Computed values

1. In2Al4As5P [P3m1], on the lattice of Ga2Al4As5P: evGW0@r2SCAN computed direct band gap 2.147 eV
2. AsSe [P21/c], at 6 GPa: HSE06+D3(BJ) computed direct band gap 1.477 eV
3. HfNbSe4 [P-3m1]: rVV10 density of states within about 0.4 eV of the Fermi energy 0.403 states/eV per atom
4. elpasolite Cs2NaScCl6, on the lattice of Cs2NaTbCl6: PBEsol+U+D3(BJ) ν (Hill average) 0.225, longitudinal sound speed in the polycrystalline material 3.162 km s⁻¹, speed of sound (shear waves, polycrystal) 1.884 km s⁻¹, elastic Debye temperature θD 202.1 K
5. Tl2AlF6 [C2/m]: r2SCAN density of states within about 0.2 eV of the Fermi energy 0.388 states/eV per atom
6. Si3GeC2 [Cmc2_1], -0.5% uniaxial strain along [100]: SCAN+rVV10 hole eff. mass (directional harmonic avg.) 0.547 m₀
7. fcc Ar: HSE06+BSE binding energy of the first direct exciton 2.460 eV, energy of the lowest optically active exciton 7.740 eV, n at 589 nm including e–h interaction 1.397 [experiment: exciton binding energy 2.36 eV (fcc, Wannier series Rydberg from n>1 states; n=1 exciton deviates, exciton series spectra), refractive index 1.291 (solid, at 589 nm, 20 K)]
8. La2NiCuSi4 [Amm2], +2.4% biaxial strain in the (001) plane: r2SCAN V/N 18.8 Å3/atom
9. NbMnGaC [P-6m2]: MACE-MPA-0 (machine-learned potential) G_Hill 91.04 GPa, Hill-averaged Young's modulus 233.7 GPa, elastic constant C11 305.7 GPa, elastic constant C12 123.4 GPa, elastic constant C13 127.7 GPa, elastic constant C33 253.5 GPa
10. Sn2PtS3Se3 [P3m1], +1.6% biaxial strain in the (0001) plane, other dimensions held: MACE-MPA-0+D3(BJ) (machine-learned potential) elastic strain energy 6.025 meV/atom, avg. in-plane stress (+ = tension) 2.555 GPa
11. ZnPbTi4N2 [P-6m2]: rVV10 density of states within about 0.2 eV of the Fermi energy 0.643 states/eV per atom
12. SbBi3 [Im-3m]: OFR2 power reflection coefficient at 589 nm 97.10 %, refractive index at 589 nm 0.222, optical extinction coefficient at a wavelength of 589 nm 5.390, refractive index at 193 nm 1.460, optical extinction coefficient at a wavelength of 193 nm 2.299
13. Ru2PtNiN [P4/mmm], at 10 GPa: r2SCAN a-axis length 3.927 Å, lattice parameter c 3.810 Å, volumetric mass density 13.28 g/cc, average nearest-neighbor distance ⟨dNN⟩ 2.095 Å, mean distance between the ruthenium site and the 2 closest atoms 1.963 Å
14. Y4AsC2Se [P2/m]: r2SCAN+SOC V/N 20.2 Å3/atom
15. Sr3WS6 [C2/m]: PBEsol formation enthalpy -1.32 eV atom⁻¹
16. YTaGa [P4/nmm]: AM05 V/N 21.1 Å3/atom
17. BaSrBi4O12 [C2/m], -1.6% biaxial strain in the (001) plane: r2SCAN V/N 16.6 Å3/atom
18. InAl5As3P3 [P3m1]: HSE06 computed band gap 1.31 eV
19. Ti4WCu3 [P4/mmm], -4.5% biaxial strain in the (100) plane: PBEsol+SOC density of states within about 0.2 eV of the Fermi energy 1.223 states/eV per atom, highest spin magnetic moment among all atomic sites 0.493 μ_B, magnitude of the largest atomic orbital magnetic moment 0.004 μ_B
20. C14H20MnN2S10 [P-1]: PBEsol+SOC (remark: doubtful) me* 3.47 m₀
21. V2MoO8 [C2/m], at 2 GPa: r2SCAN V/N 12.3 Å3/atom [experiment: V2MoO8 (Cmm2) at ambient pressure: volume 13.18 Å³/atom (diffraction)]
22. BaGe7P12 [R-3], -2% biaxial strain in the (0001) plane: r2SCAN V/N 21.1 Å3/atom
23. Ga3PAs2 [I-4m2]: HSE06 computed band gap 1.75 eV
24. InGaSe3 [P63/mmc]: PBEsol formation enthalpy -0.37 eV atom⁻¹
25. MoS3 [Pnma], +2.4% biaxial strain in the (001) plane: r2SCAN+rVV10 V/N 25.2 Å3/atom
26. AuZn2Ge [P4/mmm]: PET-OMAD-S (machine-learned potential) (remark: doubtful: the cell is unstable against strain in DFT) elastic constant C11 87.20 GPa, elastic constant C12 101.9 GPa, elastic constant C13 86.53 GPa, elastic constant C33 167.7 GPa, elastic constant C44 19.35 GPa
27. TaRh2 [Cmmm]: r2SCAN V/N 14.9 Å3/atom
28. NbAuMg [P63/mmc]: PBEsol formation enthalpy -0.11 eV atom⁻¹
29. YNiSi [I4_1md]: PBEsol density of states within about 0.2 eV of the Fermi energy 0.721 states/eV per atom
30. Al2BN2P [P3m1]: MACE-MPA-0 (machine-learned potential) (remark: without LO-TO splitting) highest phonon wavenumber at q = 0 (without LO–TO splitting) 1094 cm-1
31. Sr4In2P [I41/amd]: MACE-MPA-0 (machine-learned potential) (remark: without LO-TO splitting) highest phonon wavenumber at q = 0 (without LO–TO splitting) 273 cm-1
32. MgVF6 [C2/m]: HISS magnetization M 0.12 Bohr magnetons per atom